First-principles data

formula; space group; case; theory; remark; computed Eg [eV]; observed
lead ferrotantalate; No. 123; constrained to the Ba2FeTaO6 lattice; DFT (PBE); -; 0.0; -
HfZrC2O8; No. 119; under 3 GPa; DFT (PBE); -; 4.3; -
Hf3ZrO8; No. 1; -; HSEsol; -; 5.7; -
Sr2SnZrO6; No. 38; -; HSE06@PBE; -; 4.0; -
Sr2RuSnO6; No. 87; under uniaxial strain of -2.4% in the [100] direction; DFT (PBE); not the ground state; 0.0; -
BaCa2PAs; P4mm; +1.6% biaxial strain in the (100) plane; DFT (PBE); -; 1.6; -
germanium(II) selenide; No. 72; -; HSEsol; -; 0.0; GeSe (orthorhombic): band gap 1.2 eV (approximate value)
YSc2GaN4; No. 119; -; DFT (PBEsol); -; 0.5; -
wurtzite AlSb; P63mc; -; RPBE; -; 1.0; AlSb (phase not stated): band gap 1.6 eV (indirect, approximate absorption edge, optical absorption)
InGaSe2; No. 156; under uniaxial strain of +3% in the [11-20] direction; HSE06@PBE; -; 0.7; -
NiCuAl; No. 8; under uniaxial strain of +2.4% in the [001] direction, other dimensions fixed; DFT (PBE); -; 0.0; -
MgSn2CdS4; No. 65; -; DFT (PBE); -; 0.0; -
InAlO3; No. 74; constrained to the LaAlO3 lattice; optB88-vdW; -; 1.2; -
Te8O; No. 5; -; TASK; -; 0.6; -
zirconium disulphide; No. 141; -; DFT (r2SCAN); -; 0.6; ZrS2 (phase not stated): band gap 1.7 eV (bulk)
LuBiIn2O6; P-3m1; -; revPBE; -; 1.3; -
BiSb3Se4Te2; -; sheet, -0.8% biaxial strain in its plane; DFT (PBE); -; 0.9; -
CoRh; No. 12; constrained to the RuRh lattice; DFT (PBE); -; 0.0; -
B1 gallium monophosphide; -; -; hybrid DFT (HSE06); -; 0.0; GaP (phase not stated): band gap 2.34 eV (1.6 K, donor-acceptor pair luminescence)
bismuth orthotantalate; No. 2; under 5 GPa; HSE06@PBE; -; 4.2; BiTaO4 (P-1) at ambient pressure: band gap 3.06 eV (powder, UV-vis diffuse reflectance)
CsKO; No. 216; +0.8% (111) biaxial strain; PBE0; -; 3.9; -
MgB12C2; No. 166; -; DFT (LDA); -; 0.0; -
NbW3S7Se; No. 156; under uniaxial strain of -1% in the [1-100] direction; GFN1-xTB (tight binding); -; 0.0; -
CaZnAsI; No. 25; -; HSE06@PBE; -; 1.8; -